Simulation summary

compound & symmetry & system & method & mean atomic volume [Å³/atom] & lab value \\
\hline
monoclinic O5Ta2 & C2/m, No. 12 & -1.5% biaxial strain in the (010) plane & r2SCAN meta-GGA & 17.2 & unstrained O5Ta2 (Pmmm): volume = 12.73 Å³/atom (diffraction) \\
tetragonal Ni4Ta3 & I4/mmm, No. 139 & +2% uniaxial strain along [100] & r2SCAN meta-GGA & 13.8 & - \\
W5MoNi2 & P-4m2 & - & DFT (PBEsol) & 14.4 & - \\
triclinic Br2PdS6 & P-1, No. 2 & - & r2SCAN+rVV10 & 23.6 & - \\
trigonal Au3Ca2In2Pd & P3m1, No. 156 & - & DFT (PBEsol) & 21.2 & - \\
tetragonal Hf4Ru5Zn & P4/mmm, No. 123 & at 5 GPa & HSE06 hybrid DFT & 15.8 & - \\
orthorhombic Ge2N2O & Imm2, No. 44 & +1% biaxial strain in the (100) plane & DFT (PBEsol) & 14.1 & unstrained Ge2N2O (Cmc21): volume = 13.68 Å³/atom (diffraction) \\
orthorhombic PPt3Sr4 & Pmm2, No. 25 & - & DFT-LDA & 25.1 & - \\